Relaxed structures from a DFT study of W on Be's site in BeO (P63mc)

They can include metastable forms and reference structures, such as a clean host or a free molecule. Learned potentials proposed many of the starting structures, and made any amorphous part.

A periodic cell (Be51O52W, charge -4), relaxed in r2SCAN with forces of up to 0.31 eV/Å left:
104
Lattice="6.7271 6.991 0 -2.6908 9.3213 0 4.0363 2.3303 8.741" pbc="T T T"
Be 1.252 3.531 0.148
Be 5.66 6.484 0.175
Be -1.681 8.846 0.169
Be -0.461 11.015 0.182
W -0.029 1.564 0.314
O 4.04 8.543 1.612
O 5.396 10.891 1.618
O 0.028 6.194 1.659
O 2.721 6.235 1.661
O 1.367 8.522 1.659
O 2.74 10.852 1.654
O 1.363 13.154 1.669
O 4.051 13.172 1.661
O 1.476 3.993 1.787
O 5.341 6.047 1.784
O -1.294 8.423 1.761
O 0.118 10.859 1.759
Be -1.334 10.07 2.041
Be 5.428 7.649 2.081
Be 6.857 10.112 2.053
Be 2.73 3.081 2.235
Be 4.01 5.372 2.197
Be 1.386 5.485 2.193
Be 0.035 7.733 2.19
Be 2.719 7.77 2.159
Be 1.396 10.066 2.178
Be 4.092 10.076 2.164
Be 2.709 12.401 2.171
Be 5.412 12.417 2.167
Be 4.056 14.712 2.233
O 6.69 8.566 2.324
O 1.352 5.479 3.843
O 2.696 7.775 3.821
O 1.391 10.063 3.834
O 4.072 10.079 3.816
O 2.705 12.406 3.83
O 5.393 12.433 3.819
O 2.704 3.082 3.877
O 4.005 5.394 3.859
O 0.032 7.742 3.862
O 5.297 7.694 3.94
O 8.146 7.701 3.931
O 6.737 10.198 3.945
O 4.05 14.735 3.862
Be 6.73 8.538 4.183
Be 2.683 6.231 4.349
Be 2.718 10.829 4.346
Be 1.334 3.912 4.365
Be 4.031 3.86 4.373
Be 5.382 6.196 4.383
Be 1.358 8.531 4.377
Be 4.05 8.521 4.395
Be 0.012 10.821 4.372
Be 5.402 10.878 4.391
Be 4.064 13.2 4.357
Be 6.734 13.203 4.384
Be 5.404 15.526 4.399
O 2.689 10.828 5.949
O 4.033 3.879 5.991
O 5.415 6.192 5.994
O 2.653 6.251 5.951
O 1.338 8.537 6.018
O 4.02 8.539 6.032
O 6.731 8.544 6.011
O 5.353 10.88 6.022
O 8.051 10.918 5.976
O 4.071 13.205 5.954
O 6.723 13.207 6.017
O 5.391 15.505 6.04
O 6.746 17.831 5.989
Be 2.734 12.394 6.434
Be 2.635 3.075 6.465
Be 4.03 5.491 6.461
Be 6.706 10.077 6.535
Be 8.069 12.437 6.536
Be 2.688 7.786 6.563
Be 5.404 7.759 6.596
Be 8.059 7.767 6.596
Be 1.342 10.101 6.574
Be 4.024 10.096 6.616
Be 5.372 12.417 6.614
Be 4.04 14.735 6.582
Be 6.719 14.753 6.576
O 2.895 12.306 7.923
O 3.953 5.751 7.954
O 9.108 9.986 7.964
O 6.747 5.421 8.191
O 7.992 7.69 8.197
O 2.645 7.836 8.198
O 5.378 7.813 8.203
O 4.083 10.058 8.196
O 6.675 10.087 8.188
O 5.49 12.377 8.187
O 8.082 12.446 8.174
O 6.729 14.747 8.215
O 8.044 17.061 8.186
Be 6.719 8.503 8.7
Be 4.071 8.57 8.711
Be 7.999 10.848 8.654
Be 5.339 10.878 8.703
Be 6.71 13.183 8.725
Be 9.405 13.283 8.669
Be 5.35 15.531 8.727
Be 8.054 15.573 8.738

A periodic cell (Be111O112W, charge -4), relaxed in r2SCAN:
224
Lattice="-1.3454 11.6517 -4.3705 -9.4179 6.991 4.3705 9.4179 -2.3303 8.741" pbc="T T T"
O -1.347 8.509 -2.708
O -4.068 13.205 -2.749
O -2.75 10.711 -2.587
O 0.04 10.766 -2.606
Be -2.666 12.314 -2.287
Be -1.341 10.058 -2.121
O -0.074 3.458 -0.787
O -1.394 5.529 -0.548
O -2.714 7.786 -0.526
O -0.009 7.8 -0.525
O -4.089 10.061 -0.494
O -1.353 10.084 -0.472
O 1.374 10.077 -0.501
O -5.403 12.415 -0.535
O -6.704 14.723 -0.539
O -2.787 12.353 -0.407
Be -1.365 3.966 -0.066
Be -2.712 6.246 0.007
Be 0.024 6.227 -0.011
Be -4.06 8.537 0.026
Be -1.351 8.548 0.017
Be 1.356 8.544 0.004
Be -5.393 10.872 0.016
Be -2.723 10.855 0.037
Be 0.013 10.875 0.017
Be 2.694 10.871 0.002
Be -6.725 13.199 0.006
Be -4.042 13.181 0.02
Be -8.056 15.557 -0.006
Be 1.242 3.506 0.181
W -0.048 1.581 0.311
O -4.04 3.881 1.645
O -1.361 3.917 1.622
O -5.382 6.208 1.636
O -6.694 8.57 1.583
O 4.037 8.572 1.647
O -8.047 10.893 1.588
O -9.426 13.198 1.642
O -6.718 13.2 1.648
O -5.379 15.529 1.644
O -2.699 6.226 1.655
O 0.002 6.237 1.663
O 2.719 6.266 1.667
O -4.03 8.544 1.658
O -1.348 8.538 1.668
O 1.345 8.547 1.665
O -2.698 10.849 1.697
O -5.377 10.881 1.658
O -0.008 10.855 1.687
O 2.671 10.882 1.656
O -4.057 13.213 1.68
O -1.355 13.201 1.679
O -8.054 15.498 1.66
O 1.459 4.021 1.786
Be 1.354 0.769 2.044
Be 0.114 3.141 2.069
Be -2.669 3.095 2.179
Be 2.726 3.122 2.249
Be -4.044 5.437 2.197
Be -1.341 5.444 2.184
Be 4.041 5.448 2.194
Be 1.379 5.505 2.22
Be -5.39 7.763 2.239
Be -2.7 7.77 2.203
Be -0.004 7.772 2.191
Be 2.706 7.791 2.196
Be -6.734 10.095 2.205
Be -4.047 10.09 2.209
Be -1.354 10.094 2.201
Be 1.331 10.101 2.193
Be 4.021 10.112 2.179
Be -8.07 12.423 2.236
Be -5.388 12.425 2.206
Be -2.684 12.434 2.163
Be -0.027 12.436 2.16
Be -6.721 14.744 2.189
Be -9.412 14.752 2.189
Be -4.045 14.756 2.19
Be -8.047 17.058 2.194
O -0.057 1.587 2.338
O -7.865 7.646 3.563
O 6.388 9.987 3.584
O -2.672 3.09 3.835
O 5.384 3.107 3.839
O -6.608 5.351 3.804
O -3.985 5.404 3.832
O 4.015 5.414 3.848
O -1.339 5.458 3.838
O -5.257 7.701 3.809
O 5.264 7.694 3.816
O -2.657 7.773 3.843
O -0.003 7.782 3.846
O 2.66 7.782 3.847
O -6.708 10.133 3.819
O 1.316 10.105 3.846
O 3.937 10.104 3.825
O -2.701 12.427 3.843
O -0.01 12.43 3.842
O -8.063 12.568 3.822
O -6.703 14.785 3.841
O -4.042 14.759 3.832
O 4.073 0.763 3.865
O 2.704 3.107 3.896
O 1.354 5.493 3.881
O -4.039 10.097 3.851
O -1.353 10.102 3.854
O -5.381 12.437 3.85
O 1.414 0.732 3.953
O 0.017 3.219 3.971
Be -0.01 1.554 4.119
Be -5.401 6.22 4.345
Be 5.306 10.857 4.305
Be -2.691 15.518 4.35
Be 2.694 1.533 4.387
Be 5.382 1.555 4.366
Be -4.022 3.87 4.357
Be -1.33 3.893 4.383
Be 1.349 3.911 4.401
Be 4.032 3.88 4.384
Be -2.689 6.215 4.358
Be 0 6.224 4.375
Be 2.695 6.232 4.38
Be 5.365 6.233 4.366
Be -4.061 8.522 4.365
Be 4.045 8.531 4.359
Be -1.347 8.551 4.372
Be 1.337 8.553 4.371
Be -5.412 10.863 4.379
Be -2.709 10.878 4.37
Be -0.017 10.887 4.37
Be 2.655 10.879 4.376
Be -6.745 13.212 4.374
Be -4.044 13.205 4.377
Be -1.357 13.206 4.363
Be 1.332 13.205 4.377
Be -5.374 15.544 4.374
Be -8.435 6.535 4.555
Be -7.19 8.695 4.557
Be 7.004 8.823 4.552
O 5.361 1.569 6.016
O -1.369 3.899 6.043
O 4.032 3.878 6.033
O 6.709 3.89 6.014
O -5.363 6.199 6.031
O -2.686 6.217 6.015
O -0.005 6.221 6.026
O 2.691 6.221 6.032
O 5.351 6.174 6.029
O -4.005 8.548 6.026
O 1.336 8.55 6.02
O 4.021 8.538 6.025
O -1.337 8.552 6.02
O -5.352 10.891 6.037
O -2.689 10.878 6.023
O -0.005 10.875 6.02
O 2.676 10.87 6.021
O -4.032 13.202 6.02
O -1.347 13.193 6.015
O 1.342 13.185 6.012
O -2.693 15.507 5.961
O 2.696 1.557 6.054
O 1.362 3.903 6.06
O -6.616 8.562 6.136
Be 6.712 0.791 6.519
Be -0.007 3.085 6.517
Be 8.061 3.124 6.544
Be -4.041 5.431 6.537
Be -2.69 7.773 6.534
Be -0.003 7.773 6.55
Be 2.688 7.777 6.549
Be -1.349 10.112 6.546
Be 4.023 0.782 6.562
Be 2.688 3.101 6.563
Be 5.374 3.112 6.559
Be -1.353 5.437 6.553
Be 1.345 5.442 6.561
Be 4.029 5.42 6.559
Be 6.716 5.441 6.557
Be 5.341 7.711 6.589
Be -5.349 7.754 6.561
Be -4.034 10.097 6.551
Be 1.339 10.107 6.554
Be 4.037 10.092 6.553
Be -2.692 12.439 6.561
Be -0.002 12.438 6.563
Be 2.689 12.427 6.561
Be -4.03 14.765 6.604
Be -1.346 14.766 6.569
O 4.022 0.781 8.212
O 6.691 0.802 8.167
O -0.008 3.101 8.18
O 2.69 3.099 8.201
O 5.367 3.117 8.207
O -4.03 5.436 8.188
O -1.351 5.443 8.191
O 1.338 5.443 8.198
O 4.024 5.423 8.198
O -2.691 7.779 8.17
O -0.006 7.779 8.185
O 2.681 7.774 8.181
O -1.351 10.113 8.184
O 1.338 10.104 8.192
O -2.701 12.422 8.209
O 0.003 12.419 8.207
O -1.365 14.719 8.185
Be 5.371 1.56 8.739
Be 1.335 3.862 8.717
Be -2.707 6.228 8.7
Be -0.009 6.222 8.727
Be 2.698 6.225 8.725
Be -1.364 8.564 8.701
Be 1.354 8.557 8.723
Be -2.698 10.888 8.736
Be -0.001 10.884 8.742
Be -1.346 13.232 8.742
Be 4.019 3.881 8.756
O 1.34 3.842 10.32
O -2.746 6.255 10.309
O -1.401 8.58 10.307
O -0.021 6.229 10.351
Be -1.41 5.417 10.824
Be 1.386 5.413 10.809
Be -0.013 7.838 10.825
Be 2.686 3.107 10.974

A periodic cell (Be51O52W, charge +4), relaxed in HSE06 with forces of up to 0.25 eV/Å left:
104
Lattice="6.7271 6.991 0 -2.6908 9.3213 0 4.0363 2.3303 8.741" pbc="T T T"
Be 0.017 6.204 0.007
Be 2.686 6.238 0.007
Be 1.325 8.531 0.008
Be 2.703 10.888 0.006
Be 1.354 13.187 0.011
Be 4.019 13.205 0.005
Be 1.496 4.024 0.062
Be 5.323 6.021 0.062
Be -1.301 8.336 0.066
Be 3.832 8.609 0.066
Be 0.201 10.916 0.065
Be 5.243 11.024 0.065
O 6.724 8.546 1.574
O 1.352 3.894 1.661
O 4.029 3.874 1.693
O 0.002 6.21 1.651
O 2.691 6.224 1.656
O 5.367 6.205 1.661
O -1.341 8.527 1.657
O 1.338 8.543 1.651
O 4.021 8.549 1.658
O 0.014 10.868 1.663
O 2.705 10.871 1.653
O 5.376 10.893 1.658
O 4.033 13.215 1.651
Be 2.676 3.092 2.196
Be 4.005 5.445 2.179
Be 1.347 5.478 2.203
Be 0.025 7.741 2.214
Be 2.654 7.769 2.21
Be 1.385 10.075 2.203
Be 4.031 10.107 2.224
Be 2.721 12.41 2.166
Be 5.381 12.467 2.209
Be 4.038 14.744 2.217
Be 5.224 7.688 2.264
Be -1.194 9.997 2.264
Be 6.719 10.281 2.265
O 1.342 5.443 3.831
O 0.001 7.766 3.843
O 2.688 7.771 3.838
O 5.381 7.767 3.828
O 8.075 7.762 3.828
O 1.347 10.09 3.831
O 4.039 10.094 3.842
O 6.726 10.102 3.828
O 5.386 12.431 3.838
O 4.042 14.76 3.836
O 2.689 3.104 3.861
O 4.035 5.437 3.858
O 2.695 12.425 3.858
Be 4.041 3.881 4
Be 2.69 10.835 4.347
Be 4.071 13.219 4.348
Be 1.32 3.914 4.357
Be 2.656 6.238 4.35
Be 5.418 6.221 4.357
Be 1.34 8.537 4.379
Be 4.025 8.549 4.385
Be 6.728 8.547 4.373
Be 0.011 10.838 4.358
Be 5.366 10.884 4.385
Be 6.724 13.213 4.38
Be 5.391 15.519 4.387
O 2.679 6.225 6.007
O 5.4 6.219 6.006
O 1.341 8.55 6.029
O 4.039 8.537 6.023
O 9.413 8.529 6.007
O 6.732 8.55 6.015
O 2.686 10.856 6.005
O 5.373 10.876 6.023
O 8.058 10.888 6.005
O 4.051 13.211 6.009
O 6.732 13.208 6.03
O 5.38 15.53 6.029
Be 2.595 3.055 6.314
Be 4.037 5.545 6.309
Be 2.779 12.374 6.295
O 4.034 3.884 6.372
Be 8.05 7.745 6.546
Be 2.682 7.797 6.546
Be 5.391 7.793 6.544
Be 1.34 10.078 6.536
Be 4.05 10.077 6.546
Be 6.699 10.096 6.544
Be 5.411 12.42 6.546
Be 8.059 12.445 6.535
Be 4.057 14.761 6.538
Be 6.729 14.759 6.553
O 6.713 5.413 8.228
O 4.044 5.637 8.223
O 8.046 7.729 8.217
O 2.672 7.807 8.21
O 5.404 7.791 8.205
O 9.237 9.997 8.219
O 4.045 10.068 8.204
O 6.694 10.101 8.203
O 2.869 12.328 8.226
O 5.427 12.423 8.211
O 8.105 12.422 8.219
O 6.724 14.759 8.223
O 8.06 17.118 8.22
W 4.033 3.877 8.507

A periodic cell (Be51O52W, charge +3, net moment 1 μB), relaxed in HSE06 with forces of up to 0.35 eV/Å left:
104
Lattice="6.7271 6.991 0 -2.6908 9.3213 0 4.0363 2.3303 8.741" pbc="T T T"
Be 0.014 6.215 0.01
Be 2.694 6.238 0.007
Be -1.303 8.392 0.05
Be 1.329 8.533 0.008
Be 0.157 10.882 0.047
Be 2.704 10.881 0.008
Be 1.351 13.179 0.011
Be 4.015 13.221 0.006
Be 1.487 4.031 0.066
Be 5.323 6.06 0.052
Be 3.876 8.575 0.051
Be 5.254 11.036 0.068
O 6.725 8.538 1.646
O 1.356 3.895 1.667
O 4.031 3.875 1.678
O 0.002 6.214 1.652
O 2.695 6.221 1.657
O 5.37 6.206 1.663
O -1.345 8.533 1.655
O 1.34 8.542 1.651
O 4.029 8.546 1.652
O 0.005 10.867 1.654
O 2.701 10.871 1.65
O 5.375 10.893 1.664
O 4.033 13.212 1.652
Be 2.684 3.093 2.189
Be 4.018 5.443 2.18
Be 1.345 5.469 2.203
Be 5.31 7.736 2.233
Be 0.014 7.755 2.208
Be 2.669 7.769 2.202
Be -1.282 10.049 2.232
Be 1.367 10.08 2.197
Be 4.031 10.102 2.214
Be 6.721 10.198 2.248
Be 2.713 12.414 2.168
Be 5.383 12.46 2.21
Be 4.038 14.748 2.206
O 1.342 5.441 3.833
O 0.001 7.765 3.843
O 2.69 7.77 3.835
O 5.38 7.766 3.832
O 8.074 7.761 3.833
O 1.346 10.091 3.829
O 4.039 10.093 3.838
O 6.727 10.102 3.836
O 2.692 12.424 3.848
O 5.384 12.43 3.84
O 4.042 14.758 3.835
O 2.692 3.102 3.852
O 4.035 5.43 3.866
Be 4.04 3.871 4.075
Be 2.657 6.237 4.344
Be 5.417 6.225 4.348
Be 1.328 3.903 4.359
Be 1.341 8.539 4.372
Be 4.03 8.545 4.378
Be 6.729 8.544 4.372
Be 0.005 10.842 4.356
Be 2.69 10.843 4.351
Be 5.37 10.88 4.379
Be 4.06 13.212 4.353
Be 6.724 13.211 4.375
Be 5.39 15.524 4.378
O 2.679 6.228 6.001
O 5.401 6.221 6.002
O 1.34 8.547 6.024
O 4.039 8.536 6.023
O 6.732 8.546 6.016
O 9.41 8.52 6.002
O 2.69 10.851 6.001
O 5.374 10.874 6.022
O 8.056 10.882 6.005
O 4.053 13.205 6.006
O 6.737 13.204 6.028
O 5.378 15.524 6.028
O 4.033 3.884 6.346
Be 4.038 5.537 6.296
Be 9.3 10.025 6.423
Be 2.807 12.353 6.431
Be 8.053 7.74 6.548
Be 2.681 7.798 6.547
Be 5.392 7.793 6.546
Be 1.341 10.08 6.539
Be 4.048 10.075 6.547
Be 6.7 10.094 6.544
Be 5.412 12.42 6.545
Be 8.066 12.437 6.536
Be 4.052 14.753 6.538
Be 6.729 14.756 6.552
O 6.702 5.408 8.222
O 4.046 5.722 8.238
O 8.044 7.719 8.216
O 2.664 7.823 8.209
O 5.411 7.806 8.207
O 9.228 9.96 8.177
O 4.046 10.068 8.205
O 6.695 10.104 8.203
O 2.871 12.303 8.174
O 5.431 12.422 8.207
O 8.12 12.416 8.216
O 6.725 14.754 8.218
O 8.058 17.113 8.216
W 4.025 3.965 8.469

A periodic cell (Be51O52W, charge +2, net moment 2 μB), relaxed in HSE06:
104
Lattice="6.7271 6.991 0 -2.6908 9.3213 0 4.0363 2.3303 8.741" pbc="T T T"
Be 1.431 4 0.038
Be 5.301 6.083 0.039
Be 0.012 6.211 0.006
Be 2.686 6.227 0.008
Be -1.286 8.412 0.037
Be 1.334 8.533 0.007
Be 3.889 8.559 0.036
Be 0.153 10.872 0.039
Be 2.719 10.884 0.009
Be 5.309 11.007 0.036
Be 1.339 13.175 0.011
Be 4.015 13.224 0.009
O -1.344 8.54 1.65
O 1.35 3.886 1.657
O 4.03 3.875 1.666
O 0.001 6.213 1.651
O 2.693 6.217 1.658
O 5.369 6.21 1.657
O 1.341 8.543 1.651
O 4.031 8.546 1.65
O 6.726 8.544 1.732
O 0.007 10.87 1.657
O 2.701 10.876 1.655
O 5.384 10.885 1.65
O 4.03 13.213 1.655
Be 2.691 3.102 2.197
Be 4.02 5.432 2.194
Be 1.344 5.454 2.196
Be 5.338 7.748 2.234
Be 0.011 7.759 2.201
Be 2.677 7.767 2.198
Be -1.308 10.069 2.234
Be 1.363 10.086 2.195
Be 4.038 10.102 2.2
Be 6.724 10.145 2.234
Be 2.697 12.425 2.185
Be 5.384 12.445 2.197
Be 4.035 14.755 2.198
O 1.343 5.442 3.83
O 0.001 7.766 3.838
O 2.689 7.771 3.834
O 5.375 7.765 3.845
O 8.077 7.76 3.845
O 1.347 10.092 3.829
O 4.04 10.096 3.833
O 6.725 10.105 3.845
O 5.384 12.43 3.833
O 4.04 14.76 3.83
O 2.696 3.108 3.862
O 4.035 5.426 3.861
O 2.685 12.43 3.859
Be 4.037 3.881 4.267
Be 1.329 3.901 4.359
Be 2.671 6.229 4.354
Be 5.401 6.218 4.359
Be 1.341 8.542 4.37
Be 4.03 8.545 4.374
Be 6.728 8.546 4.373
Be 0.004 10.851 4.359
Be 2.692 10.851 4.351
Be 5.374 10.881 4.374
Be 4.057 13.213 4.351
Be 6.727 13.21 4.37
Be 5.386 15.525 4.377
O 2.675 6.238 5.999
O 5.405 6.229 6.001
O 4.038 8.536 6.021
O 9.406 8.519 6.001
O 1.337 8.554 6.023
O 6.733 8.551 6.019
O 2.693 10.848 5.998
O 5.372 10.878 6.021
O 8.047 10.887 6.001
O 4.064 13.208 5.998
O 6.739 13.208 6.022
O 5.378 15.523 6.025
O 4.035 3.883 6.256
Be 4.037 5.575 6.446
Be 9.296 10.03 6.447
Be 2.81 12.358 6.444
Be 8.052 7.739 6.548
Be 2.676 7.799 6.546
Be 5.395 7.79 6.547
Be 1.338 10.092 6.539
Be 4.048 10.075 6.545
Be 6.699 10.099 6.546
Be 5.416 12.426 6.546
Be 8.071 12.439 6.539
Be 4.046 14.753 6.541
Be 6.728 14.758 6.553
O 4.04 5.731 8.146
O 9.156 9.948 8.145
O 2.947 12.282 8.146
O 6.701 5.403 8.216
O 8.034 7.709 8.21
O 2.66 7.827 8.207
O 5.405 7.803 8.205
O 4.055 10.059 8.202
O 6.682 10.098 8.203
O 5.45 12.423 8.208
O 8.116 12.419 8.212
O 6.726 14.759 8.214
O 8.057 17.131 8.214
W 4.033 3.881 8.47

A periodic cell (Be51O52W, charge +1, net moment 1 μB), relaxed in HSE06 with forces of up to 0.26 eV/Å left:
104
Lattice="6.7271 6.991 0 -2.6908 9.3213 0 4.0363 2.3303 8.741" pbc="T T T"
Be 1.408 3.984 0.03
Be 5.291 6.093 0.035
Be 0.012 6.211 0.005
Be 2.685 6.226 0.006
Be -1.282 8.461 0.03
Be 1.327 8.539 0.005
Be 3.89 8.55 0.031
Be 0.135 10.864 0.033
Be 2.731 10.884 0.011
Be 5.354 10.987 0.029
Be 1.334 13.169 0.011
Be 4.021 13.231 0.011
O 1.354 3.887 1.659
O 4.033 3.874 1.665
O 0.003 6.213 1.652
O 2.695 6.217 1.658
O 5.366 6.208 1.657
O -1.34 8.54 1.652
O 1.341 8.546 1.653
O 4.028 8.545 1.651
O 0.01 10.872 1.66
O 2.705 10.879 1.657
O 5.386 10.888 1.652
O 4.031 13.215 1.657
O 6.726 8.543 1.768
Be 2.693 3.103 2.201
Be 1.346 5.447 2.192
Be 4.024 5.428 2.204
Be 0.007 7.763 2.199
Be 2.68 7.767 2.198
Be 5.364 7.761 2.226
Be -1.337 10.085 2.216
Be 1.358 10.092 2.192
Be 4.044 10.102 2.194
Be 6.724 10.111 2.213
Be 2.693 12.429 2.195
Be 5.385 12.441 2.194
Be 4.036 14.762 2.192
O 1.345 5.443 3.829
O 0.002 7.767 3.84
O 2.689 7.771 3.836
O 8.079 7.757 3.848
O 1.35 10.093 3.829
O 4.041 10.096 3.833
O 6.723 10.108 3.847
O 5.386 12.431 3.833
O 4.04 14.761 3.828
O 2.696 3.108 3.861
O 4.035 5.426 3.86
O 5.371 7.763 3.851
O 2.686 12.431 3.857
Be 1.329 3.898 4.354
Be 4.037 3.88 4.364
Be 2.68 6.224 4.359
Be 5.394 6.216 4.364
Be 1.343 8.545 4.372
Be 4.033 8.544 4.376
Be 6.728 8.547 4.367
Be 0.002 10.853 4.355
Be 2.694 10.859 4.354
Be 5.377 10.88 4.372
Be 4.052 13.213 4.354
Be 6.73 13.209 4.371
Be 5.385 15.528 4.375
O 2.676 6.239 6.001
O 5.408 6.228 6.001
O 4.039 8.538 6.024
O 9.404 8.512 5.993
O 1.339 8.556 6.024
O 6.733 8.551 6.019
O 2.694 10.847 5.998
O 5.369 10.88 6.021
O 8.04 10.889 5.993
O 4.068 13.21 5.994
O 6.742 13.21 6.023
O 5.38 15.521 6.024
O 4.034 3.88 6.143
Be 9.295 10.029 6.447
Be 4.037 5.567 6.495
Be 8.053 7.738 6.549
Be 1.339 10.103 6.545
Be 6.698 10.101 6.547
Be 2.805 12.361 6.486
Be 8.08 12.435 6.545
Be 4.044 14.751 6.547
Be 2.678 7.795 6.553
Be 5.396 7.784 6.551
Be 4.043 10.079 6.552
Be 5.413 12.43 6.551
Be 6.731 14.76 6.556
O 4.062 5.76 8.138
O 9.089 9.916 8.118
O 2.994 12.288 8.133
O 6.712 5.407 8.215
O 8.028 7.696 8.21
O 2.659 7.831 8.21
O 5.41 7.809 8.207
O 4.052 10.057 8.205
O 6.663 10.101 8.205
O 5.465 12.429 8.21
O 8.124 12.415 8.212
O 6.733 14.761 8.215
O 8.055 17.143 8.215
W 3.973 3.839 8.427

A periodic cell (Be51O52W), relaxed in HSE06:
104
Lattice="6.7271 6.991 0 -2.6908 9.3213 0 4.0363 2.3303 8.741" pbc="T T T"
Be 1.389 3.983 0.033
Be 5.293 6.125 0.035
Be 0.012 6.205 0.004
Be 2.691 6.229 0.004
Be -1.281 8.458 0.033
Be 1.33 8.537 0.004
Be 3.926 8.531 0.033
Be 0.119 10.844 0.035
Be 2.735 10.878 0.01
Be 5.349 10.992 0.033
Be 1.325 13.166 0.01
Be 4.013 13.241 0.01
O 1.354 3.893 1.662
O 4.031 3.873 1.66
O 0.002 6.212 1.657
O 2.693 6.219 1.659
O 5.367 6.203 1.664
O -1.341 8.532 1.661
O 1.339 8.544 1.657
O 4.022 8.547 1.661
O 0.015 10.869 1.663
O 2.702 10.877 1.658
O 5.379 10.892 1.661
O 4.029 13.214 1.658
O 6.726 8.545 1.768
Be 2.689 3.101 2.197
Be 1.346 5.444 2.195
Be 4.026 5.431 2.2
Be 0.004 7.764 2.201
Be 2.685 7.768 2.198
Be 5.384 7.772 2.195
Be -1.352 10.097 2.195
Be 1.355 10.092 2.195
Be 4.043 10.099 2.194
Be 6.727 10.093 2.195
Be 2.691 12.428 2.193
Be 5.383 12.439 2.197
Be 4.032 14.763 2.192
O 2.687 3.102 3.842
O 1.345 5.443 3.832
O 4.032 5.433 3.844
O 0.002 7.765 3.844
O 2.686 7.773 3.838
O 5.371 7.764 3.847
O 8.077 7.756 3.847
O 1.349 10.093 3.832
O 4.043 10.095 3.835
O 6.724 10.108 3.846
O 2.693 12.427 3.84
O 5.386 12.432 3.837
O 4.038 14.761 3.831
Be 1.335 3.891 4.362
Be 4.034 3.879 4.374
Be 2.683 6.222 4.362
Be 5.387 6.217 4.363
Be 1.342 8.547 4.377
Be 4.036 8.541 4.374
Be 6.727 8.545 4.363
Be -0.002 10.861 4.363
Be 2.693 10.864 4.359
Be 5.382 10.878 4.374
Be 4.045 13.21 4.36
Be 6.731 13.206 4.377
Be 5.381 15.531 4.377
O 4.037 3.881 6.022
O 2.674 6.239 5.996
O 5.405 6.229 5.998
O 4.037 8.537 6.024
O 9.406 8.517 5.997
O 1.336 8.556 6.026
O 6.732 8.551 6.021
O 2.694 10.846 5.994
O 5.371 10.878 6.023
O 8.047 10.888 5.997
O 4.067 13.207 5.994
O 6.742 13.208 6.025
O 5.375 15.519 6.027
Be 4.037 5.535 6.524
Be 9.33 10.048 6.523
Be 2.776 12.378 6.519
Be 8.059 7.745 6.554
Be 2.677 7.789 6.556
Be 5.394 7.779 6.553
Be 1.338 10.115 6.551
Be 4.039 10.082 6.556
Be 6.711 10.102 6.553
Be 5.408 12.43 6.556
Be 8.091 12.427 6.552
Be 4.026 14.742 6.552
Be 6.727 14.759 6.557
O 4.038 5.84 8.137
O 9.063 9.894 8.136
O 3.041 12.228 8.133
O 6.698 5.397 8.217
O 8.026 7.688 8.212
O 2.645 7.844 8.212
O 5.419 7.817 8.209
O 4.059 10.04 8.209
O 6.663 10.105 8.208
O 5.473 12.428 8.212
O 8.121 12.419 8.215
O 6.728 14.759 8.214
O 8.055 17.136 8.216
W 4.033 3.881 8.328

A periodic cell (Be51O52W, charge -1, net moment 1 μB), relaxed in HSE06 with forces of up to 0.29 eV/Å left:
104
Lattice="6.7271 6.991 0 -2.6908 9.3213 0 4.0363 2.3303 8.741" pbc="T T T"
Be 5.335 6.128 0.007
Be 0.02 6.199 0.001
Be 2.741 6.263 0.004
Be -1.317 8.444 0
Be 1.325 13.161 0.008
Be 3.985 13.244 0.004
Be 1.431 4.037 0.074
Be 5.305 11.036 0.07
O -1.353 8.529 1.647
O 1.342 8.538 1.649
O 4.038 8.549 1.645
O -0.001 10.86 1.643
O 2.689 10.87 1.65
O 1.376 3.923 1.692
O 4.034 3.871 1.662
O 0.004 6.211 1.659
O 2.714 6.229 1.666
O 5.377 6.208 1.658
O 6.726 8.601 1.74
O 5.355 10.917 1.69
O 4.02 13.217 1.66
Be 2.69 3.093 2.194
Be 4.041 5.429 2.209
Be 1.361 5.463 2.208
Be -0.004 7.768 2.185
Be 2.701 7.776 2.186
Be 5.401 7.792 2.166
Be -1.373 10.111 2.159
Be 1.341 10.089 2.174
Be 4.038 10.096 2.187
Be 6.727 10.12 2.193
Be 2.688 12.42 2.191
Be 5.376 12.452 2.206
Be 4.027 14.766 2.191
O 2.679 3.081 3.826
O 1.355 5.451 3.843
O 8.062 7.745 3.824
O -0.004 7.76 3.834
O 2.695 7.772 3.832
O 5.377 7.763 3.834
O 1.344 10.08 3.812
O 4.046 10.084 3.828
O 6.724 10.116 3.848
O 2.704 12.403 3.824
O 5.389 12.434 3.842
O 4.028 14.752 3.833
O 4.036 5.413 3.862
Be 4.036 3.831 4.404
Be 1.345 3.887 4.36
Be 2.701 6.218 4.381
Be 5.378 6.215 4.376
Be 1.339 8.536 4.364
Be 4.044 8.535 4.372
Be 6.729 8.546 4.354
Be -0.013 10.839 4.351
Be 2.693 10.841 4.354
Be 5.382 10.875 4.374
Be 4.037 13.199 4.362
Be 6.734 13.203 4.384
Be 5.369 15.524 4.373
O 4.038 3.602 5.977
O 2.677 6.273 6.005
O 5.404 6.264 6.007
O 1.322 8.532 6.005
O 4.049 8.528 6.026
O 6.745 8.558 6.011
O 2.713 10.769 5.976
O 5.38 10.868 6.022
O 8.062 10.881 5.987
O 4.054 13.186 5.988
O 6.739 13.194 6.024
O 5.356 15.495 6.02
O 6.691 17.768 5.973
Be 9.348 10.005 6.494
Be 1.329 10.079 6.532
Be 2.758 12.325 6.494
Be 8.056 7.719 6.555
Be 2.665 7.807 6.564
Be 5.419 7.802 6.565
Be 4.049 10.065 6.562
Be 6.735 10.109 6.554
Be 5.396 12.422 6.556
Be 8.124 12.419 6.565
Be 3.983 14.723 6.565
Be 6.711 14.742 6.553
Be 4.037 5.723 6.7
O 9.152 9.842 8.097
O 2.951 12.157 8.094
W 4.033 4.116 8.205
O 6.702 5.412 8.219
O 8.039 7.678 8.214
O 2.606 7.891 8.213
O 5.479 7.876 8.216
O 4.074 10.029 8.212
O 6.713 10.133 8.205
O 5.426 12.425 8.206
O 8.091 12.452 8.214
O 6.709 14.748 8.211
O 8.045 17.087 8.193
O 4.04 6.08 8.256
Be 5.38 10.866 8.733
Be 8.08 10.86 8.735
Be 4.042 13.149 8.736
Be 6.732 13.198 8.74
